DFT results

Calculations on zincite (ZnO) with DFT (PBEsol) yield a volume per atom of 12 Å3/atom. Measurements on ZnO (P63mc) find a volume of 11.90 Å³/atom (293 K, diffraction). With DFT (PBEsol), we obtain for Pt2NiCu3 (Cm) a volume per atom of 13 Å3/atom. With PET-OMat-S (machine-learned potential), we obtain for Pt12ZnAl3 (P4/mmm) a volume per atom of 15 Å3/atom. With r2SCAN meta-GGA, we obtain for CuAu-I-type Ga2AsSb a volume per atom of 26 Å3/atom.